Computed values

At the GGA-PBE level, a (1 1 0)-oriented antifluorite sodium selenide surface (space group Fm3̄m) (9.7 Å film) shows an EA of 2.59 eV. According to HSE06@PBE, a (001) film of ZrSiO4 (about 13 Å thick) has an EA of 2.45 eV. At the GGA-PBEsol level, a (1 0 0)-oriented ordered Cd₀.₅Hg₀.₅S surface (space group Pca2₁) (3.6 Å film) shows an EA of 4.13 eV. According to optB88-vdW, a (1 0 0)-oriented LaSi₂NbO₈ surface (space group I4̄m2) (10.3 Å film) has an EA of 4.63 eV. At the GGA-PBEsol level, the (110) surface of Cs2NaFeF6 (space group Fm-3m) (6.1 Å film) shows an EA of 4.17 eV. According to GGA-PBE, a (0 1 0)-oriented GeSi₂C₂Sn surface (space group Cm) (7.0 Å film) has an EA of 4.46 eV. In the lab, ZnS (cubic, F-43m) shows an electron affinity of 3.9 eV (298 K). At the LDA level, a (112̄0)-oriented 4H-zinc sulphide surface (space group P6₃mc) (5.7 Å film) shows an EA of 3.58 eV. According to HSE06@PBE, the (0 0 1) surface of sanmartinite (zinc tungstate) (4.9 Å film) has an EA of 3.27 eV. According to GGA-PBEsol, a (1 1 0)-oriented tetragonal lanthanum vanadate surface (5.3 Å film) has an EA of 3.86 eV. According to HSE06@PBE, a (112̄0)-oriented 2H-aluminum phosphide surface (9.6 Å film) has an EA of 3.65 eV. Experiment gives SnO2 (P42/mnm) an electron affinity of 4.9 eV. According to GGA-PBE, a (0 0 1)-oriented tetragonal rutile tin dioxide surface (8.0 Å film) has an EA of 5.78 eV. According to optB88-vdW, an isolated sheet of In₃Se₂S (space group Cm) (1 layer) (remark: doubtful) has an EA of 4.42 eV. According to GGA-PBE, a (100)-oriented film of SrCaTi₂O₆ (about 8 Å thick, with Se for the outermost O) has an EA of 5.76 eV. According to GGA-PBEsol, a (112̄0)-oriented lanthanum yttrium oxide surface (space group P3̄m1) (5.7 Å film) has an EA of 1.45 eV. At the WC level, a (001)-oriented film of lead selenide (about 9 Å thick, with Sn for the outermost Pb) shows an EA of 4.09 eV. According to GGA-PBE, a (1 0 0)-oriented ordered Hg₀.₈Zn₀.₂Te surface (space group I4̄m2) (4.6 Å film) has an EA of 3.78 eV. At the r2SCAN+rVV10 level, an isolated sheet of PbSnI₆ (space group R3) (2 layers) shows an EA of 5.42 eV. According to PBE+D3(BJ), a (1 0 0)-oriented GaAl₂As₃ surface (space group I4̄m2) (4.0 Å film) has an EA of 3.51 eV. According to r2SCAN+D3(BJ), an isolated sheet of tetradymite (Bi₂Te₂S) (space group R3̄m) (1 layer) has an EA of 4.42 eV. At the GGA-PBE level, a (0 1 0)-oriented Ga₂AlN₃ surface (space group Imm2) (14.2 Å film) shows an EA of 3.73 eV. According to rev-vdW-DF2, an isolated sheet of Sc₂Ge₂S₅ (space group P3̄m1) (1 layer) has an EA of 5.18 eV. At the PW91 level, the (11-20) surface of CdZnS2 (space group R3m) (5.9 Å film) shows an EA of 3.69 eV. According to GGA-PBEsol, a (0 1 0)-oriented Sc₂GaN₃ surface (space group Immm) (8.9 Å film) has an EA of 3.23 eV. When MoS2 (P63/mmc) is measured, the electron affinity is 4 eV. According to r²SCAN, a sheet of 3R-MoS2 (space group R3m) (1 layer) has an EA of 4.21 eV. At the r²SCAN level, a (112̄0)-oriented rhombohedral BiAlO₃ surface (8.0 Å film) shows an EA of 3.35 eV. At the LDA level, an isolated sheet of lead oxalate (space group P1̄) (1 layer) shows an EA of 3.13 eV. According to HSE06, an isolated sheet of ScAgP₂S₆ (space group P3̄1c) (2 layers) has an EA of 3.77 eV. At the HSE06@PBE level, the (010) surface of monoclinic Li2ZrO3 (space group C2/c) (4.5 Å film) shows an EA of 2.22 eV. According to GGA-PBE, a (112̄0)-oriented Sc₂GaAlN₄ surface (space group P3m1) (6.6 Å film) has an EA of 1.96 eV. Experiment gives GeS (Pnma) an electron affinity of 4.11 eV (photoemission ionisation energy minus band gap). At the LDA level, an isolated sheet of orthorhombic germanium monosulfide (4 layers) shows an EA of 3.96 eV. According to PBEsol+D3, a (1 1 0)-oriented cubic boron arsenide surface (space group F4̄3m) (8.5 Å film) has an EA of 4.64 eV. As measured, the (11-20) surface of ZnO (P63mc) has an electron affinity of 4.38 eV ((11-20) face). According to HSE06@PBE, a (112̄0)-oriented zinc oxide surface (4.9 Å film) has an EA of 4.26 eV.